Crystal	Symmetry	Method	Remark	Result	observed
CsSnSb	P3m1, No. 156	DFT-PBEsol	-	C13 15.39 GPa; C33 30.35 GPa; C44 16.02 GPa; Poisson's ratio (Voigt–Reuss–Hill average) 0.274; polycrystalline longitudinal sound velocity 2.760 km/s; polycrystalline transverse sound velocity 1.539 km/s	-
SrLiAuGeS2Se2	P1, No. 1	DFT-HSE06	-	theoretical E_g 1.81 eV	-
silicon dioxide (SiO2)	P21/c, No. 14	PET-OMat-S+D3(BJ) (machine-learned potential)	without LO-TO splitting	top zone-centre optical mode 1189 cm-1	SiO2 (rutile (stishovite), P42/mnm): highest zone-centre phonon 967 cm⁻¹ (Raman scattering)
K2MgGeO4	I-4, No. 82	DFT-PBEsol	-	theoretical E_g 3.62 eV	-
CuSn2	Fm-3m, No. 225	DFT-HSE06	doubtful	near-Fermi-level density of states (DOS, window half-width ≈ 0.2 eV) 0.458 states/eV per atom; average Fermi velocity 11.77 10⁵ m/s	-
CoIr3Sb4S4	R3, No. 146	DFT-r2SCAN	without LO-TO splitting	top zone-centre optical mode 369 cm-1	-
CaZrB4	P6/mmm, No. 191	DFT-PBEsol	-	basal-plane ρλ 12.78 10⁻¹⁶ Ω m²; (ρλ)_c 19.00 10⁻¹⁶ Ω m²; Poisson's ratio (Voigt–Reuss–Hill average) 0.142; polycrystalline longitudinal sound velocity 9.447 km/s; polycrystalline transverse sound velocity 6.100 km/s; Debye temperature derived from elastic moduli 896.7 K	-
Sr2Pt3Zn	R-3m, No. 166	DFT-PBEsol	-	near-Fermi-level density of states (DOS, window half-width ≈ 0.4 eV) 0.345 states/eV per atom; max. Γ phonon freq. (computed cell) 206.7 cm-1	-